Computed values

PBEsol gives tetragonal Si2W (space group I4/mmm) (uniaxially strained by +1% along [001]) a volume per atom of 13.5 Å³ per atom. As measured, unstrained Si2W (I4/mmm) has a volume of 13.48 Å³/atom (diffraction).

PBEsol gives AlCo (space group Cm) (-2% biaxial strain parallel to (010)) a volume per atom of 11.5 Å³ per atom.